Compound & Symmetry & System & Method & Remark & Calculated band gap [eV] & experiment \\
\hline
Br6Na2W & Fm-3m & - & HSE06 & - & 0.00 & - \\
PdSe3SnTe & P2_1 & -2% uniaxial strain along [010] & rev-vdW-DF2 & - & 0.25 & - \\
Zn4As3P5 & P1 & on the lattice of Cd4As3P5 & HSE06 & - & 1.95 & - \\
BrCl5Cs2Ni & I4mm & +1.2% biaxial strain in the (001) plane & sX-LDA & - & 1.36 & - \\
ZrNbMo2Si2 & Pmn21 & - & MS0 & - & 0.00 & - \\
BiS3Sb3Te3 & Imm2 & at 4 GPa & PBEsol & - & 0.00 & - \\
TlGaF6 & R-3 & on the lattice of InGaF6 & DD-r²SCANH & - & 7.27 & - \\
Mn & P6_3/mmc & at 10 GPa, started as P63/mmc & HSE06 & - & 0.00 & Mn (P4132) at ambient pressure: band gap = 0 eV (a metal, no gap) \\
CdCu2Se2SiTe2 & Fmm2 & - & r²SCAN50 & - & 3.54 & - \\
O2S & Aea2 & +0.8% uniaxial strain along [100] & B1WC & - & 4.40 & - \\
GdHO & R-3m & - & RS-DDH & - & 3.97 & - \\
OSiSr3 & Pm-3m & on the lattice of Ca3SiO & HSE06 & - & 0.00 & unstrained OSiSr3 (Pnma): band gap = 0.84 eV (powder, diffuse reflectance) \\
BaLi4P2 & R-3m & - & HSE06 & - & 1.36 & - \\
NaBrI6 & R-3m & - & HSE06 & - & 1.97 & - \\
O9Sr3Ti2Zr & P-3m1 & - & DD-RSH-CAM & - & 4.77 & - \\
Al3Co & P6_3/mmc & +1.5% uniaxial strain along [0001] & HSE12s & - & 0.00 & - \\
AlGa7Se8 & P3m1 & - & HSE06+D3(BJ) & - & 1.60 & - \\
AsCdP & C2 & - & HSEsol & - & 0.00 & - \\
Mo3Nb4Ni2 & P-3m1 & -0.75% uniaxial strain along [1-100] & HSE06 & - & 0.00 & - \\
PdSi2Ti & P4/mmm & - & PBEsol & - & 0.00 & - \\
Lu2NbO7Sc & Cmcm & - & optPBE-vdW & - & 2.78 & - \\
α-O & C2/m & +1% uniaxial strain along [010] & HSE06+D3 & - & 4.31 & - \\
CuGa8NiRh6 & I4/mmm & - & N12 & - & 0.00 & - \\
Ge2NbSi2W & C2/m & at 2.5 GPa & WC & - & 0.00 & - \\
Cs2GeSnSrTe4 & Cm & - & HSE06 & - & 1.19 & - \\
C12H10Cl2ZnN2O4 & P-1 & -1.5% uniaxial strain along [100] & HSE06+D3 & - & 3.52 & - \\
YCu2Al3 & P6/mmm & - & HSE06 & - & 0.00 & - \\
Sr3GeO & Pnma & -1.2% uniaxial strain along [010] & evGW0@r²SCAN & doubtful: the k-mesh, or the interpolation on it, may be too coarse & 0.81 & - \\
CaO3Se & P2_1/c & -1.5% biaxial strain in the (010) plane & LDA & - & 4.28 & - \\
Fe2Ni3Pd3 & Pmmm & -1% biaxial strain in the (001) plane & r²SCAN+rVV10 & - & 0.00 & - \\
Ta5Fe & Cmmm & spins ferromagnetic & PBEsol & - & 0.00 & - \\
NbW2Pt2Al4 & C222 & at 8 GPa & PBEsol & - & 0.00 & - \\